Computed values

At the BEEF-vdW level, CdZn2Pd3Mg3Ba3 (space group Cm, #8) shows a cell volume per atom of 28.0 Å³/atom.
At the r²SCAN+D3(BJ) level, SnHfS2Se2 (space group Cm, #8) (-3% uniaxial strain parallel to [001]) (remark: doubtful: the gap is so narrow that the bands may be crossed or inverted) shows a computed lowest direct bandgap of 0.571 eV.
At the PET-OMAD-S (machine-learned potential) level, KAg2 (space group Imma) (on the lattice of KIn2) (remark: without LO-TO splitting) shows a highest optical phonon frequency at Γ of 140 1/cm.
At the AM05 level, CrLi8 (space group I4/mmm) (remark: doubtful: it includes the strain energy of another functional's geometry) shows an E_f of 0.21 eV atom⁻¹.
According to r2SCAN meta-GGA, CsC2O2 (space group C2/m, #12) (+1.2% uniaxial strain parallel to [010]) has a computed lowest direct bandgap of 3.171 eV.
According to optB88-vdW, Sc2PbSnO6 (space group R3) (+3% biaxial strain in the (0001) plane, other dimensions held) has a strain energy of 25.34 meV/atom and an average in-plane normal stress (+ tensile, − compressive) of 9.934 GPa.
At the r²SCAN0 level, Bi2OS2 (space group Ibam, #72) shows a computed E_g of 2.91 eV. As measured, Bi2OS2 (tetragonal layered, CeOBiS2 type, P4/nmm) has a band gap of 0.99 eV (powder, diffuse reflectance).
At the r2SCAN meta-GGA level, zinc blende GaN (+3% uniaxial strain parallel to [111]) shows a strain energy of 11.67 meV/atom and a uniaxial stress (tension positive) of 10.97 GPa.
At the optB88-vdW level, TlK2AsCl6 (space group R3, #146) (+0.8% equibiaxial strain in (11-20)) shows a computed E_g of 2.32 eV.
At the r2SCAN meta-GGA level, InAl2Co4Ge (space group Pmmm, #47) shows a cell volume per atom of 12.4 Å³/atom.
According to DFT-LDA, 1T-HfTe2 (space group P-3m1, #164) (remark: without LO-TO splitting) has a highest optical phonon frequency at Γ of 185 1/cm.
According to PET-OMAD-S+D3(BJ) (machine-learned potential), HgCaAsCl (space group R-3m, #166) has an E_f of -1.19 eV atom⁻¹.